Crystal & Space group & System & Theory & Remark & Result & experimental value \\
\hline
ScGaO3 & C2/m & - & PBE & doubtful & orientationally averaged effective hole mass (harmonic average) 1.465 m0 & - \\
WMoSe4 & P-6m2 & - & LDA & - & orientationally averaged effective hole mass (harmonic average) 0.891 m0 & - \\
Na2BaS2 & P-3m1 & on the lattice of BaAg2S2 & r2SCAN+D3(BJ) & - & orientationally averaged effective hole mass (harmonic average) 0.927 m0 & - \\
B1 LiBr & - & - & PBE & - & orientationally averaged effective hole mass (harmonic average) 1.070 m0 & - \\
Al2GaInSe6 & Cm & +2.4% biaxial strain in the (001) plane, other dimensions held & LDA & doubtful & orientationally averaged effective hole mass (harmonic average) 0.707 m0 & - \\
PbCdCl4 & P2/m & - & GLLB-SC & - & orientationally averaged effective hole mass (harmonic average) 1.506 m0 & - \\
ZnSiO3 & R32 & - & LDA & doubtful & orientationally averaged effective hole mass (harmonic average) 1.280 m0 & - \\
Sn4S2SeTe & Pm & +0.5% biaxial strain in the (100) plane & GLLB-SC & - & orientationally averaged effective hole mass (harmonic average) 0.441 m0 & - \\
Ga2CdO4 & I-4 & - & r²SCAN & - & orientationally averaged effective hole mass (harmonic average) 0.847 m0; polycrystalline shear modulus in the Voigt-Reuss-Hill approximation 27.58 GPa; modulus of elasticity (Hill average) 74.61 GPa; single-crystal elastic constant C11 124.1 GPa; single-crystal elastic constant C12 87.42 GPa & - \\
Al3Ga5N8 & Cm & +1.2% biaxial strain in the (001) plane & LDA & - & orientationally averaged effective hole mass (harmonic average) 0.511 m0 & - \\
Al4P3As & Amm2 & +1.2% uniaxial strain along [010] & rSCAN & - & orientationally averaged effective hole mass (harmonic average) 0.354 m0; strain energy per atom 1.223 meV per atom; longitudinal stress in uniaxial tension (+) or compression (−) 1.549 GPa & - \\
Ge2As2Te5 & P-3m1 & at 0.5 GPa & r²SCAN & doubtful: the gap is so narrow that the bands may be inverted & orientationally averaged effective hole mass (harmonic average) 0.036 m0 & - \\
SnGe2SiO8 & C2/m & -1% uniaxial strain along [001] & PBEsol & - & orientationally averaged effective hole mass (harmonic average) 1.339 m0; strain energy per atom 0.678 meV per atom; longitudinal stress in uniaxial tension (+) or compression (−) -1.984 GPa & - \\
Ga2SeS & P-6m2 & -3.6% biaxial strain in the (0001) plane & r2SCAN+rVV10 & - & orientationally averaged effective hole mass (harmonic average) 0.386 m0; strain energy per atom 28.92 meV per atom; average in-plane stress (tensile positive) -5.796 GPa & - \\
2H-WSSe & P63mc & -2% biaxial strain in the (0001) plane & PBE+D3(BJ) & - & orientationally averaged effective hole mass (harmonic average) 0.817 m0; strain energy per atom 12.90 meV per atom; average in-plane stress (tensile positive) -5.769 GPa & - \\
InScO3 & Cm & - & PBEsol & doubtful: two programs disagree under PBEsol & orientationally averaged effective hole mass (harmonic average) 2.651 m0 & - \\
3R-MoSSe & - & -1% uniaxial strain along [11-20] & PBE+D3(BJ) & - & orientationally averaged effective hole mass (harmonic average) 0.790 m0; strain energy per atom 1.212 meV per atom; longitudinal stress in uniaxial tension (+) or compression (−) -2.017 GPa & - \\
NaLiS2 & P3m1 & -0.75% biaxial strain in the (0001) plane & PBE+D3(BJ) & - & orientationally averaged effective hole mass (harmonic average) 1.435 m0 & - \\
In4SeS3 & P1 & -0.75% biaxial strain in the (001) plane & PBEsol+D3 & - & orientationally averaged effective hole mass (harmonic average) 0.332 m0 & - \\
WS2 & P6_3/mmc & +1.2% biaxial strain in the (0001) plane & PBE+D3(BJ) & - & orientationally averaged effective hole mass (harmonic average) 0.595 m0; strain energy per atom 4.458 meV per atom; average in-plane stress (tensile positive) 3.480 GPa & WS2 (single-layer 2H, P63/mmc): hole mass = 0.45 m_e (monolayer, doped, 85 K, ARPES) \\
Si2GeO6 & C222 & - & mBJ & doubtful & orientationally averaged effective hole mass (harmonic average) 4.103 m0 & - \\
Bi2Ba2O5 & P2_1/c & - & MS2 & doubtful & orientationally averaged effective hole mass (harmonic average) 1.132 m0 & - \\
InBN2 & R3m & - & optB88-vdW & - & orientationally averaged effective hole mass (harmonic average) 0.316 m0 & - \\
theta-Al2O3 & - & - & LDA & - & orientationally averaged effective hole mass (harmonic average) 3.972 m0 & - \\
RbCsO & F-43m & -0.5% biaxial strain in the (001) plane & r²SCAN & doubtful & orientationally averaged effective hole mass (harmonic average) 2.648 m0 & - \\
In2GaP3 & Cc & - & PBE & - & orientationally averaged effective hole mass (harmonic average) 0.171 m0; polycrystalline shear modulus in the Voigt-Reuss-Hill approximation 34.93 GPa; modulus of elasticity (Hill average) 88.31 GPa; polycrystalline Poisson's ratio ν (Hill average) 0.264; calculated Vickers hardness (empirical relation) 5.275 GPa & - \\
MoW3S4Se4 & P3m1 & - & GLLB-SC & - & orientationally averaged effective hole mass (harmonic average) 0.786 m0 & - \\
layered CoLiO2 & - & -1.5% biaxial strain in the (11-20) plane & PBEsol & doubtful & orientationally averaged effective hole mass (harmonic average) 4.029 m0 & - \\
BaCaHf2O6 & P4/mmm & - & r²SCAN & doubtful & orientationally averaged effective hole mass (harmonic average) 1.311 m0 & - \\
TiSi4C5 & R3m & -2% biaxial strain in the (0001) plane & PBE & - & orientationally averaged effective hole mass (harmonic average) 0.822 m0 & - \\
NaP2SbSe6 & C2 & - & r2SCAN+rVV10 & - & orientationally averaged effective hole mass (harmonic average) 1.033 m0 & - \\
AlScP2 & P3m1 & - & r²SCAN & - & orientationally averaged effective hole mass (harmonic average) 2.129 m0 & - \\